Computed values

[GW (G0W0 from r²SCAN)] trigonal HgZnSSe (P3m1, #156): calculated band gap Eg = 1.2 eV
[HSE12] tetragonal CuPtCr2 (P4/mmm, #123): calculated band gap Eg = 0.0 eV
[r²SCAN] trigonal Mo2WS4Se2 (P3m1, #156): calculated band gap Eg = 0.8 eV
[GW (G0W0 from HSE06)] hexagonal scandium(III) phosphate (ScPO4) (P6222, #180): calculated band gap Eg = 8.2 eV; vs lab value: ScPO4 (I41/amd): band gap = 7.2 eV